Computed values

## rhombohedral Sb2Te3 in R-3m
r2SCAN0 results
computed max. energy gap near EF: 1.218 eV
computed HOMO-LUMO gap: 1.218 eV
expt.: band gap 0.3 eV (rhombohedral)

## keatite (SiO2) in P4_32_12, No. 96, Se atom occupying an O lattice site (Se_O) (site 1 of 3), 1 in every 24 substituted
HSE results
computed max. energy gap near EF: 5.487 eV
computed HOMO-LUMO gap: 5.487 eV
expt.: undoped SiO2 (amorphous): band gap 8.9 eV (approximate)

## YTeBr in Pmmn
M06-SX results
computed max. energy gap near EF: 2.168 eV
computed HOMO-LUMO gap: 2.168 eV

## NiAs-type MgTe in P6_3/mmc, No. 194, Re atom occupying a Mg lattice site (Re_Mg), 1 in every 18 substituted
HSE06+SOC results
remark: doubtful
computed max. energy gap near EF: 1.178 eV
expt.: undoped MgTe (phase not stated): band gap 3.5 eV (approximate value)

## CuThKS3 in Cmcm, No. 63, neutral Th vacancy defect (Vac_Th), supercell of 36 atoms
HSEsol results
computed max. energy gap near EF: 1.737 eV
computed HOMO-LUMO gap: 0.881 eV
total spin moment per cell: 4 μB
maximum local spin moment: 0.349 μB
expt.: undoped CuThKS3 (Cmcm): optical gap 2.95 eV (at an unstated temperature, by optical spectroscopy)

## Li3MnO4 in Pmn21
RS-DDH results
computed max. energy gap near EF: 4.628 eV
computed HOMO-LUMO gap: 4.628 eV
maximum local spin moment: 1.673 μB

## GaIn2TeSe2 in P3m1, No. 156, Si atom occupying a Ga lattice site (Si_Ga) (next to 1 In and 3 Se), x_Si = 16.7%
HSE06+D3(BJ) results
computed max. energy gap near EF: 0.307 eV
computed HOMO-LUMO gap: 0.000 eV

## Ga3In3S2Te4 in Cm, No. 8
r2SCAN+D4 results
computed max. energy gap near EF: 1.214 eV
computed HOMO-LUMO gap: 1.214 eV